Calculated properties

Al5As3Sb2 (R3m), on the lattice of Ga5As3Sb2
functional: HSE06
computed direct gap E$_g$,dir: 1.371 eV

CdZn4Se4Te (R3m), at 0.5 GPa
functional: r2SCANh+SOC
computed direct gap E$_g$,dir: 0.485 eV

Li$_3$FrS$_2$ (P$\bar{3}$m1), +2% biaxial strain in the (10-10) plane, other dimensions held
functional: HSE06
computed direct gap E$_g$,dir: 3.640 eV

Na$_4$H$_2$O$_2$BrCl (Pm)
functional: EV93
computed direct gap E$_g$,dir: 4.458 eV

CaCs$_2$H$_4$ (I4/mmm)
functional: HSE06
computed direct gap E$_g$,dir: 4.110 eV

InAl3As2Sb2 (R3m), +1.5% biaxial strain in the (0001) plane
functional: AM05
computed direct gap E$_g$,dir: 0.351 eV

ordered In$_{0.25}$Ga$_{0.75}$P$_{0.75}$Sb$_{0.25}$ (P3m1), +0.8% biaxial strain in the (11-20) plane
functional: HSE06
computed direct gap E$_g$,dir: 0.310 eV
elastic strain energy: 1.509 meV atom⁻¹
avg. in-plane stress (+ = tension): 1.261 GPa

molybdenum dinitride (P6$_3$/mmc)
functional: RS-DDH
computed direct gap E$_g$,dir: 1.487 eV

Te2Se (P63mc)
functional: HSE06+D3
computed direct gap E$_g$,dir: 0.871 eV

In6WO12 (R-3), -1.5% biaxial strain in the (0001) plane
functional: HSE06
computed direct gap E$_g$,dir: 3.788 eV

ilmenite-type lithium niobate (R$\bar{3}$)
functional: HSE06
computed direct gap E$_g$,dir: 5.617 eV
expt.: LiNbO3 (R3c): smallest direct gap 4.3 eV (single crystal, 298 K, direct transition)

Ga$_2$Na$_2$OSe$_3$ (C2)
functional: HSE06
computed direct gap E$_g$,dir: 3.011 eV

TiSSe (Pnma), on the lattice of ZrSSe
functional: HSE06
computed direct gap E$_g$,dir: 1.514 eV

CsRbZnS (F-43m)
functional: HSE06
computed direct gap E$_g$,dir: 2.696 eV

Ruddlesden-Popper Ba2SnO4 (I4/mmm), +4.5% uniaxial strain along [100]
functional: DD-r2SCANH
computed direct gap E$_g$,dir: 5.506 eV

stishovite (silica) (P4$_2$/mnm)
functional: HSE06
computed direct gap E$_g$,dir: 7.646 eV
expt.: optical gap 8.75 eV (single crystal, 290 K, optical absorption threshold)

ZnAu$_2$SiS$_4$ (Pmn2$_1$), -3.6% biaxial strain in the (001) plane, other dimensions held
functional: r2SCAN0
computed direct gap E$_g$,dir: 3.369 eV

AlIn$_5$P$_5$As (P3m1)
functional: r2SCANh
computed direct gap E$_g$,dir: 1.426 eV

MgHg2Zn2Te5 (I-4m2)
functional: SCAN
computed direct gap E$_g$,dir: 0.414 eV

AlB$_5$P$_5$As (Pm), -1% uniaxial strain along [010]
functional: HSE06
remark: doubtful
computed direct gap E$_g$,dir: 0.500 eV

ordered PbS$_{0.2}$Se$_{0.4}$Te$_{0.4}$ (R3m)
functional: HSE06
computed direct gap E$_g$,dir: 0.883 eV
directional harmonic mean hole mass ⟨1/m$_h$*⟩⁻¹: 0.151 m₀

SrMgO4 (C2)
functional: HSE06
computed direct gap E$_g$,dir: 5.469 eV

BaCu2HfSe4 (I222)
functional: rMS-RPBEl
computed direct gap E$_g$,dir: 1.677 eV

ScAcSeO$_6$ (P312)
functional: optB88-vdW
computed direct gap E$_g$,dir: 1.937 eV